Simulation summary

| Compound | Symmetry | System | Functional | Remark | Result | measured |
|---|---|---|---|---|---|---|
| ZnCdGe₂N₄ | Pc, no. 7 | - | HSE06 | - | energy of mixing ΔE_mix (reference states: ZnGeN₂ and CdGeN₂, both in space group Pna21) 16.30 meV per atom | - |
| IrPdSi | F-43m, no. 216 | neutral point defect Hᵢ, supercell size: 48 atoms | MS-PBEl | - | DOS near EF (about ±0.4 eV) 0.324 states/eV per atom | - |
| Cu₄InSb | F-43m, no. 216 | neutral point defect In_Cu, 24-site supercell, all Δμ = 0 relative to the elemental phases | HSE06 | doubtful: it includes the strain energy of another functional's geometry | formation energy 0.73 eV | - |
| CsRbCd₂Sb₂ | P4mm, no. 99 | point defect Te_Sb (site 1 of 2), sublattice concentration 1/8 | PBEsol | - | substitutional energy -0.66 eV | - |
| (110)-oriented Zr₃In₂Al surface | P4/mmm, no. 123 | 6.5 Å thick film | PBEsol | - | DOS near EF (about ±0.2 eV) 1.103 states/eV per atom | - |
| ZrRhSb | F-43m, no. 216 | - | HSE06 | - | lattice parameter along the a axis 6.263 Å; density ρ 8.540 g/cm3; average nearest-neighbor distance ⟨dNN⟩ 2.712 Å; mean interatomic distance between antimony and its 4 nearest neighbouring atoms 2.712 Å | a = 6.261 Å |
| CsCr5S8 | C2/m | Se substituting for S (site 1 of 4), 1 in 16 | PBEsol0 | not the ground state | calculated widest gap in the density of states around EF 2.091 eV; calculated E_LUMO − E_HOMO 2.091 eV; net spin magnetization integrated over the cell 30 μ_B; maximum atom-resolved spin moment 3.108 μ_B | - |
| Sc3Ga | - | (10-10) film, about 11 Å thick, with Ti for the outermost Sc | r2SCAN | - | DOS near EF (about ±0.2 eV) 0.674 states/eV per atom; spin polarization around the Fermi energy 34.11 %; maximum atom-resolved spin moment 1.829 μ_B | - |
| K₄LiCuAsSb | Cm, no. 8 | - | HSE06 | - | energy of mixing ΔE_mix (reference states: K₄Cu₂AsSb and K₄Li₂AsSb, both in space group Amm2) -6.202 meV per atom | - |
| FeOBr | P2/c, no. 13 | - | optB88-vdW | - | maximum atom-resolved spin moment 3.684 μ_B | - |
| KNaC₂ | Pnma, no. 62 | point defect Sr_K, sublattice concentration 1/8 | r²SCAN+D4 | - | net spin magnetization integrated over the cell 1 μ_B; maximum atom-resolved spin moment 0.112 μ_B | - |
| HfTiGe₂O₈ | Pm, no. 6 | point defect N_O (site 7 of 8), sublattice concentration 1/32 | r²SCAN+rVV10 | - | substitutional energy 4.53 eV | - |
| Sn₃Ge₃Si | Cm, no. 8 | - | r2SCAN | - | lattice parameter along the a axis 7.377 Å; unit cell dimension b 4.259 Å; lattice parameter c 24.59 Å | - |
| (110)-oriented TaPd₂Cu surface | P4/mmm, no. 123 | 8.0 Å thick film | MACE-MPA-0 (machine-learned potential) | - | γ_surf 1.76 J/m^2 | - |
| Ta5Nb3C2N2 | P3m1 | neutral Ta vacancy (site 3 of 5), 48-atom cell, from the pure elements | LDA | doubtful: it includes the strain energy of another functional's geometry | formation energy 3.38 eV | - |
| Nb4Ru5Ni | C2/m | (100) surface, 13.4 Å film | r2SCAN | - | workfunction 3.66 eV | - |